According to HSE06+D3, Ba4Ru3O10 (Cmce) has a lattice constant a of 5.714 Å, a lattice constant b of 13.097 Å and a lattice constant c of 12.897 Å. Experiment gives Ba4Ru3O10 (Cmce) a = 5.776, b = 13.271, c = 13.083 Å (single crystal, 295 K, single-crystal X-ray diffraction, on the paper's own axes). At the vdW-DF3-opt2 level, Na2Ti2Sb2O (I4/mmm) shows a lattice constant a of 4.110 Å and a lattice constant c of 16.635 Å. Measurements on Na2Ti2Sb2O (I4/mmm) find a = 4.144, c = 16.561 Å. According to HSEsol, hafnium tin carbide MAX phase (P6_3/mmc) has a lattice constant a of 3.291 Å and a lattice constant c of 14.431 Å. In experiments on it, a = 3.32, c = 14.388 Å. At the revPBE+D3 level, KAl3(SO4)2(OH)6 (R-3m) shows a lattice constant a of 7.028 Å and a lattice constant c of 17.173 Å. As measured, it has a = 6.982, c = 17.32 Å (alunite). At the vdW-DF3-opt2 level, CeMoO4Cl (Pc) shows a lattice constant a of 9.606 Å, a lattice constant b of 5.848 Å, a lattice constant c of 7.578 Å and a cell angle β of 90.12 degrees. According to PBE0, Ba5In4Te4S7 (Imm2) has a lattice constant a of 4.395 Å, a lattice constant b of 39.445 Å and a lattice constant c of 7.427 Å. In the lab, it shows a = 4.376, b = 39.11, c = 7.345 Å (293 K, diffraction, on the paper's own axes). At the revPBE+D3 level, RbPb2Cl5 (P2_1/c) shows a lattice constant a of 9.048 Å, a lattice constant b of 7.988 Å, a lattice constant c of 12.596 Å and a cell angle β of 90.17 degrees. At the PBE0 level, monoclinic lithium zirconium oxide shows a lattice constant a of 5.397 Å, a lattice constant b of 8.994 Å, a lattice constant c of 5.407 Å and a cell angle β of 112.66 degrees. In the lab, Li2ZrO3 (C2/c) shows a = 5.422, b = 9.022, c = 5.419 Å (neutron powder diffraction, on the paper's own axes). At the BLYP level, Heusler Co2TiAl (Fm-3m) shows a lattice constant a of 5.892 Å. As measured, Co2TiAl (Fm-3m) has a = 5.85 Å (powder X-ray diffraction). At the vdW-DF-cx level, CsSbS2 (P2_1/c) shows a lattice constant a of 7.421 Å, a lattice constant b of 9.737 Å, a lattice constant c of 7.153 Å and a cell angle β of 102.80 degrees. As measured, it has a = 7.715, c = 7.059 Å (structure determination, on the paper's own axes). At the MS2 level, Cu3PS4 (Pmn21) shows a lattice constant a of 7.210 Å, a lattice constant b of 6.287 Å and a lattice constant c of 6.037 Å. As measured, Cu3PS4 (Pmn21) has a = 7.282, b = 6.339, c = 6.075 Å (diffraction, on the paper's own axes). At the HSE06+D3 level, BaGd2ZnO5 (Pnma) shows a lattice constant a of 12.339 Å, a lattice constant b of 5.707 Å and a lattice constant c of 7.074 Å. When it is measured, a = 12.497, b = 5.776, c = 7.16 Å (diffraction, on the paper's own axes). At the optB86b-vdW level, In2Te3 (Imm2) shows a lattice constant a of 4.392 Å, a lattice constant b of 13.183 Å and a lattice constant c of 6.219 Å. At the PBE level, Rb2CuVS4 (Fddd) shows a lattice constant a of 5.454 Å, a lattice constant b of 13.666 Å and a lattice constant c of 24.021 Å. In experiments on it, a = 5.448, b = 13.31, c = 23.431 Å (X-ray diffraction, on the paper's own axes). At the RPBE level, celestine (strontium sulphate) (Pnma) shows a lattice constant a of 8.605 Å, a lattice constant b of 5.598 Å and a lattice constant c of 7.100 Å. In experiments on it, a = 8.354, b = 5.346, c = 6.867 Å (single crystal, single-crystal X-ray diffraction, on the paper's own axes). According to HSE06, cubic Laves phase lanthanum dialuminide has a lattice constant a of 8.134 Å. As measured, it has a = 8.145 Å (C15 Cu2Mg type). At the r2SCAN level, Ca5(BO3)3F (Cm) shows a lattice constant a of 8.122 Å, a lattice constant b of 16.041 Å, a lattice constant c of 3.534 Å and a cell angle β of 100.77 degrees. When it is measured, a = 8.129, b = 16.051, c = 3.539 Å (diffraction structure determination, on the paper's own axes). According to RPBE, LaIr2 (Fd-3m) has a lattice constant a of 7.784 Å. Measurements on it find a = 7.694 Å (single crystal, single-crystal X-ray diffraction). According to RPBE, scheelite-type barium tungsten oxide (I4_1/a) has a lattice constant a of 5.773 Å and a lattice constant c of 13.174 Å. When BaWO4 (I41/a) is measured, a = 5.615, c = 12.733 Å (powder, diffraction). At the SCAN level, Na2Zn3(SeO3)4 (C2/c) shows a lattice constant a of 12.099 Å, a lattice constant b of 6.689 Å, a lattice constant c of 14.535 Å and a cell angle β of 90.42 degrees. According to BLYP, KV2O4(IO3)3 (Ima2) has a lattice constant a of 13.971 Å, a lattice constant b of 11.174 Å and a lattice constant c of 8.534 Å. Experimentally, it has a = 14.136, b = 10.201, c = 8.064 Å (293 K, diffraction, on the paper's own axes). According to BEEF-vdW, KYbSiS4 (P2_1) has a lattice constant a of 6.538 Å, a lattice constant b of 6.688 Å, a lattice constant c of 8.673 Å and a cell angle β of 107.41 degrees. Experimentally, it has a = 6.316, b = 6.557, c = 8.571 Å (single crystal, 298 K, single-crystal X-ray diffraction, on the paper's own axes). At the BLYP level, rock-salt YbS (Fm-3m) shows a lattice constant a of 5.713 Å. Experiment gives YbS (Fm-3m) a = 5.68 Å. According to PBE0, YNiSi3 (Cmmm) has a lattice constant a of 3.908 Å, a lattice constant b of 20.903 Å and a lattice constant c of 3.935 Å. In experiments on it, a = 3.93, b = 21.021, c = 3.96 Å (single crystal, single-crystal X-ray diffraction, on the paper's own axes).